Calculated properties

Compound & Space group & Case & Method & Volume [Å³/atom] & experimental value \\
\hline
tetragonal MgSnO2 & P4_2mc, no. 105 & - & SevenNet-l3i5 (machine-learned potential) & 18.7 & - \\
Pb4C3Ge & P-4m2 & -2% biaxial strain in the (001) plane & DFT (PBEsol) & 21.2 & - \\
Hf3V2S10 & P-3m1 & - & PBE+D3(BJ) & 19.6 & - \\
half-Heusler MnPtSb & - & - & DFT (PBEsol) & 19.3 & volume = 19.96 Å³/atom (diffraction) \\
trigonal ordered In0.75Ga0.25Se0.75S0.25 & P3m1, no. 156 & - & PBE+D3(BJ) & 27.3 & - \\
monoclinic ordered Zr0.25Ti0.75O2 & Cm, no. 8 & - & CHGNet 0.3.0 (machine-learned potential) & 13.0 & - \\
La2C3 & I-43d & - & r2SCAN meta-GGA & 17.2 & volume = 17.14 Å³/atom (diffraction) \\
monoclinic ordered Hf0.5Ti0.5O2 & C2/m, no. 12 & (010) plane strained biaxially by +2% & DFT (PBE) & 13.4 & - \\
tetragonal Zr4CAs4 & I4/mmm, no. 139 & - & PET-MAD-S 1.6+D3(BJ) (machine-learned potential) & 25.9 & - \\
trigonal Si4C3Ge & P3m1, no. 156 & - & rev-vdW-DF2 & 13.4 & - \\
Ru2HgSi & P4/mmm & -1.2% uniaxial strain along [110] & DFT (PBEsol) & 14.5 & - \\
rhombohedral BiSe3 & R3m, no. 160 & - & PET-OMAD-S (machine-learned potential) & 24.8 & - \\
PbSrTi2O6 & Fm-3m & - & DFT (PBEsol) & 12.0 & - \\
rhombohedral ZnCl2 & R-3m, no. 166 & - & DFT-LDA & 19.5 & ZnCl2 (P21/c): volume = 25.10 Å³/atom (diffraction) \\
SnGeSi & Pmm2 & - & GFN1-xTB (tight binding) & 26.0 & - \\
monoclinic In2AlP2As & Cm, no. 8 & -2% uniaxial strain parallel to [010] & PET-MAD-S 1.6+D3(BJ) (machine-learned potential) & 24.1 & - \\
InScN2 & P3m1 & at 12 GPa & RPBE & 13.7 & - \\
HfSnS2Se2 & P3m1 & +1% biaxial strain in the (0001) plane & rev-vdW-DF2 & 24.5 & - \\
trigonal ordered W0.5Mo0.5S1.75Te0.25 & P3m1, no. 156 & (0001) plane strained biaxially by +2.25% & PBE+D3(BJ) & 18.8 & - \\
orthorhombic ScTaO4 & Cmc2_1, no. 36 & (100) plane strained biaxially by +1.6% & DFT (PBE) & 13.3 & - \\
HfNb3O8 & P-4m2 & at 12 GPa & PET-OMat-S (machine-learned potential) & 12.1 & - \\
rhombohedral ZrVC2 & R-3m, no. 166 & -1.2% uniaxial strain parallel to [11-20] & DFT-LDA & 10.4 & - \\
monoclinic ordered Ge0.5Si2.5N4 & Pm, no. 6 & (001) plane strained biaxially by -1% & r2SCAN meta-GGA & 10.6 & - \\
ilmenite-type LiNbO3 & R-3, no. 148 & (10-10) plane strained biaxially by +2.4% & PET-OMAD-S (machine-learned potential) & 11.4 & unstrained LiNbO3 (R-3): volume = 11.26 Å³/atom (diffraction) \\
rhombohedral ordered Hg0.5Cd0.5S0.5Te0.5 & R3m, no. 160 & - & Stillinger-Weber (force field) & 29.0 & - \\
In4PAs2Sb & P3m1 & P3m1 order with 10% unlike pairs & r2SCAN meta-GGA & 29.4 & - \\
SnGeSe2 & R-3m & -0.75% uniaxial strain along [1-100] & DFT-LDA & 24.0 & - \\
tetragonal Ni2MnGa & I4/mmm, no. 139 & +1.5% uniaxial strain parallel to [100] & MACE-MPA-0 (machine-learned potential) & 12.2 & - \\
Au3Si & Fm-3m & - & PET-OMAD-S (machine-learned potential) & 16.6 & - \\
B2 FeAl & - & - & DFT (PBEsol) & 11.5 & volume = 12.32 Å³/atom (diffraction) \\
monoclinic ordered MgBr0.5Cl1.5 & C2/m, no. 12 & - & MACE-MPA-0+D3(BJ) (machine-learned potential) & 23.4 & - \\
hexagonal ordered In0.5Ga0.5Se & P-6m2, no. 187 & - & DFT-LDA & 26.0 & - \\